Simulation summary

[DFT (PBEsol)] tetragonal V₃O₄ (I4/mmm, #139) (remark: doubtful): electronic DOS in a window of about ±0.2 eV centered on the Fermi energy = 0.774 states/eV per atom, spin polarization around the Fermi energy = 28.08 %, largest on-site spin moment = 1.226 μB
[DFT (PBEsol)] Mg2LaAg2 (I4/mmm): electronic DOS in a window of about ±0.2 eV centered on the Fermi energy = 0.679 states/eV per atom, direction-averaged ωp = 5.156 eV, ħω_p,ab = 5.216 eV, intraband plasma frequency ωp (E ∥ c) = 5.032 eV, mean ρ0 × λ over crystal directions = 11.24 10⁻¹⁶ Ω m², ab-plane ρ × λ = 11.12 10⁻¹⁶ Ω m²
[r²SCAN+rVV10] tetragonal CoPd (P4/mmm, #123): electronic DOS in a window of about ±0.2 eV centered on the Fermi energy = 0.784 states/eV per atom, avg. Fermi velocity vF = 4.262 10⁵ m/s, spin polarization around the Fermi energy = -64.81 %, largest on-site spin moment = 2.121 μB; vs experiment: CoPd (phase not stated): ordered moment 1.97 μB (for Co, neutron diffraction)
[r²SCAN-L] tetragonal NbTiZnIn (P4mm, #99): electronic DOS in a window of about ±0.2 eV centered on the Fermi energy = 0.638 states/eV per atom, avg. Fermi velocity vF = 3.242 10⁵ m/s
[r2SCAN meta-GGA] tetragonal HfAgCu (I4mm, #107): electronic DOS in a window of about ±0.2 eV centered on the Fermi energy = 0.547 states/eV per atom, avg. Fermi velocity vF = 2.732 10⁵ m/s, direction-averaged ωp = 3.039 eV, ħω_p,ab = 3.302 eV, intraband plasma frequency ωp (E ∥ c) = 2.430 eV, mean ρ0 × λ over crystal directions = 19.80 10⁻¹⁶ Ω m²
[LDA (VWN)] hexagonal ScCdGa (P6̄m2, #187), lattice parameters set to ScAgGa values: electronic DOS in a window of about ±0.2 eV centered on the Fermi energy = 0.659 states/eV per atom, avg. Fermi velocity vF = 4.593 10⁵ m/s
[DFT-LDA] cubic HfMoV₄ (F4̄3m, #216): electronic DOS in a window of about ±0.2 eV centered on the Fermi energy = 1.477 states/eV per atom
[DFT-LDA] orthorhombic Hf₃VCN₃ (Pmmm, #47), lattice parameters set to Hf₃TiCN₃ values (remark: doubtful): electronic DOS in a window of about ±0.2 eV centered on the Fermi energy = 0.450 states/eV per atom, largest on-site spin moment = 1.160 μB
[WC] orthorhombic Cd₄SeTe₃ (Cmmm, #65), lattice parameters set to Ca₄SeTe₃ values: electronic DOS in a window of about ±0.2 eV centered on the Fermi energy = 0.543 states/eV per atom
[r²SCAN+D3(BJ)-ATM+SOC] rock salt HfN (Fm3̄m, #225): electronic DOS in a window of about ±0.2 eV centered on the Fermi energy = 0.288 states/eV per atom, avg. Fermi velocity vF = 11.14 10⁵ m/s, direction-averaged ωp = 9.248 eV, mean ρ0 × λ over crystal directions = 6.726 10⁻¹⁶ Ω m²; vs experiment: HfN (Fm-3m): plasma energy 8.01 eV (film, 295 K, Drude-Lorentz fit to published optical spectra)
[SCAN] tetragonal WRu₂Ni (I4/mmm, #139): electronic DOS in a window of about ±0.2 eV centered on the Fermi energy = 1.026 states/eV per atom, avg. Fermi velocity vF = 4.044 10⁵ m/s
[AM05] rhombohedral W₄Mo₃ (R3̄m, #166): electronic DOS in a window of about ±0.2 eV centered on the Fermi energy = 0.507 states/eV per atom
[rMS-RPBEl] orthorhombic W₂MoSi₆ (Fmmm, #69): electronic DOS in a window of about ±0.2 eV centered on the Fermi energy = 0.072 states/eV per atom
[optPBE-vdW] monoclinic PtPdPb (C2/m, #12): electronic DOS in a window of about ±0.2 eV centered on the Fermi energy = 0.377 states/eV per atom
[WC] trigonal RuCu₂Al₂ (P3m1, #156): electronic DOS in a window of about ±0.2 eV centered on the Fermi energy = 0.461 states/eV per atom
[r2SCAN meta-GGA] orthorhombic Ta₂WVC₄ (Pmm2, #25): electronic DOS in a window of about ±0.2 eV centered on the Fermi energy = 0.715 states/eV per atom